| crystal | symmetry | case | observed | theory | remark | result |
|---|---|---|---|---|---|---|
| Ni4 W1 | C2/m, no. 12 | platinum atom occupying a nickel lattice site (PtNi), 1 in 24 | - | MACE-MPA-0 (machine-learned potential) | - | energy of substitution -0.3 eV |
| rutile iridium dioxide | - | phosphorus atom occupying an iridium lattice site (PIr), 1 in 8 | - | MS2 | - | electronic density of states near the Fermi level (within about 0.4 eV) 0.378 states/eV per atom |
| cesium magnesium iodide | P6<sub>3</sub>/mmc, no. 194 | sulfur atom occupying an iodine lattice site (SI), 1 in 18 | undoped CsMgI3 (CsNiCl3 type, P63/mmc): band gap 4.8 eV (approximate value) | HSE06 | - | computed maximum bandgap in the neighbourhood of the Fermi energy 2.620 eV; computed occupied-unoccupied gap 1.566 eV; total spin magnetic moment of the cell 1 μB; maximum atom-resolved spin moment 0.493 μB |
| zinc aluminate spinel | - | scandium atom occupying an aluminum lattice site (ScAl), 1 in 16 | - | r2SCAN | doubtful | energy of substitution -0.6 eV |
| Al2 N3 Sc1 | P3m1, no. 156 | neutral aluminum vacancy (VAl) (site 2 of 4), 48-atom cell | - | PBEsol+SOC | - | total spin magnetic moment of the cell 3 μB; maximum atom-resolved spin moment 0.470 μB; maximum absolute local orbital moment 0.000 μB |
| Y4NiPd15P8 | C2 | - | - | r²SCAN-L | - | electronic density of states near the Fermi level (within about 0.4 eV) 0.405 states/eV per atom |
| ordered Cd<sub>0.125</sub>Zn<sub>0.875</sub>S<sub>0.75</sub>Se<sub>0.25</sub> | P1, no. 1 | neutral zinc vacancy (VZn) (site 5 of 7), 32-atom cell, from the pure elements | - | SevenNet-0 (machine-learned potential) | - | formation energy E<sub>f</sub> 2.5 eV |
| Ca3 Co2 O6 | R-3c, no. 167 | magnesium atom occupying a cobalt lattice site (MgCo) (site 1 of 2), 1 in 8 | Ca3 Co2 O6 (R-3c): band gap 1.55 eV (film, 100 nm, optical absorption) | HSE06 | doubtful | computed maximum bandgap in the neighbourhood of the Fermi energy 1.752 eV |